DFT results

Crystal & Space group & System & Theory & Result & experiment \\
\hline
tetragonal YMn₄Ga₂Ge₂ & I4/mmm & - & r²SCAN+rVV10 & net magnetic moment μ 0.00 μ_B/atom & - \\
orthorhombic GePN₃ & Pna2₁ & - & r²SCAN+rVV10 & formation energy -0.33 eV atom⁻¹ & - \\
tetragonal Bi₂HgO₂Se₂ & P4̄m2 & - & HSE06+D3 & average volume per atom 19.9 Å³/atom & - \\
CsGaCl4 & I-4 & - & optB86b-vdW & net magnetic moment μ 0.00 μ_B/atom & - \\
cubic RbMgAlF₆ & F4̄3m & - & r²SCAN0 & computed direct band gap 11.19 eV; mass density 3.65 g cm⁻³ & - \\
tetragonal CoAlSi & P4mm & - & r²SCAN & mass density 4.72 g cm⁻³; formation energy ΔE_cp relative to the most competing phases 94 meV per atom; cohesive energy 4.67 eV atom⁻¹; density of states at the Fermi energy 0.29 per eV per atom & - \\
cubic La₆MgZr₆F₄₄ & F4̄3m & - & PBE0 & computed bandgap 9.29 eV & - \\
triclinic PHClF & P1̄ & - & r²SCAN+D4 & net magnetic moment μ 0.00 μ_B/atom & - \\
monoclinic CuCrO(PO₄) & C2/c & - & r²SCANh & computed bandgap 2.37 eV & - \\
hexagonal Cs₃Mo₂Br₉ & P6₃/mmc & - & r²SCAN+rVV10 & average volume per atom 32.8 Å³/atom & volume = 33.06 Å³/atom (diffraction) \\
tetragonal Fe₄CoNi₂Ir & P4/mmm & - & r²SCAN & average volume per atom 12.0 Å³/atom & - \\
tetragonal magnesium manganese(III) oxide & I4₁/amd & - & r²SCAN+U & mass density 4.30 g cm⁻³; formation energy ΔE_cp relative to the most competing phases -8 meV per atom & - \\
orthorhombic Li₂TiVO₄ & Imma & - & r²SCAN+U & mass density 4.04 g cm⁻³; formation energy ΔE_cp relative to the most competing phases 10 meV per atom & - \\
tetragonal Rb₂MgHfS₄ & I4̄2m & - & r²SCAN+rVV10 & mass density 3.92 g cm⁻³; formation energy ΔE_cp relative to the most competing phases 99 meV per atom; cohesive energy 4.44 eV atom⁻¹ & - \\
Ti3Sn & Pm-3m & - & GGA-PBE & net magnetic moment μ 0.00 μ_B/atom & - \\
monoclinic Ca₂InTaO₆ & P2₁/c & - & HSE & formation energy -2.78 eV atom⁻¹ & - \\
hexagonal LiScTl & P6₃/mmc & - & r²SCAN & mass density 6.87 g cm⁻³; formation energy ΔE_cp relative to the most competing phases 0 meV per atom; cohesive energy 2.89 eV atom⁻¹; density of states at the Fermi energy 0.40 per eV per atom & - \\
layered LiCoO2 & R-3m & - & r²SCAN+U+rVV10 & formation energy -1.69 eV atom⁻¹ & formation enthalpy = -679.6 kJ/mol (powder, 300 K) \\
rhombohedral Cs₃LaBr₆ & R3̄c & - & r²SCAN & mass density 3.55 g cm⁻³; formation energy ΔE_cp relative to the most competing phases 9 meV per atom; cohesive energy 3.57 eV atom⁻¹ & - \\
monoclinic MnFeF₄ & Pm & - & r²SCAN+U & mass density 4.25 g cm⁻³ & - \\
NaRuO3 & Fd-3m & - & r²SCAN & mass density 4.45 g cm⁻³; formation energy ΔE_cp relative to the most competing phases 51 meV per atom; cohesive energy 4.51 eV atom⁻¹ & - \\
monoclinic Li₁₃Si₃ & P2/m & - & GGA-PBE & mass density 1.18 g cm⁻³; formation energy ΔE_cp relative to the most competing phases 17 meV per atom; cohesive energy 2.36 eV atom⁻¹; density of states at the Fermi energy 0.21 per eV per atom & - \\
orthorhombic disodium metasilicate & Cmc2₁ & - & r²SCAN & ion-clamped dielectric constant (r²SCAN) 2.33 & - \\
YBi2O4Cl & P4/mmm & - & r²SCAN+rVV10 & mass density 7.66 g cm⁻³; formation energy ΔE_cp relative to the most competing phases -88 meV per atom; cohesive energy 5.07 eV atom⁻¹ & - \\
rhombohedral BaHfCl₆ & R3̄ & - & r²SCAN+rVV10 & net magnetic moment μ 0.00 μ_B/atom & - \\
rhombohedral Y₂MgBe₄S & R3̄m & - & r²SCAN & computed bandgap 0.00 eV & - \\
orthorhombic LaThI₄ & Pmma & - & vdW-DF3-opt2 & formation energy -1.22 eV atom⁻¹ & - \\
hexagonal Nb₅Al₃B & P6₃/mcm & compare: mixture & LDA & LDA equilibrium volume 15.26 Å³/atom; energy of formation ΔE_f (DFT-LDA) -0.401 eV atom⁻¹ & - \\
TlLaF4 & I41/amd & - & r²SCAN+rVV10 & formation energy -3.59 eV atom⁻¹ & - \\
Ta4O7Cl5 & Pmmm & - & r²SCAN & mass density 4.68 g cm⁻³; formation energy ΔE_cp relative to the most competing phases 15 meV per atom; cohesive energy 6.15 eV atom⁻¹ & - \\
Re5Os3Pd4 & R3m & no spin & r²SCAN & mass density 18.37 g cm⁻³; cohesive energy 6.56 eV atom⁻¹; density of states at the Fermi energy 0.93 per eV per atom & - \\
wurtz-stannite Cu₂MnSiS₄ & - & - & GGA-PBE & largest local moment 3.98 μ_B; volume magnetization μ_0M 0.00 T; magnetic energy difference ΔE = E_other − E_FM (lowest-energy other order) -12 meV per magnetic atom & ordered moment = 4.1 μB (for Mn, give or take 0.1, at 2 K, by neutron diffraction, on a powder) \\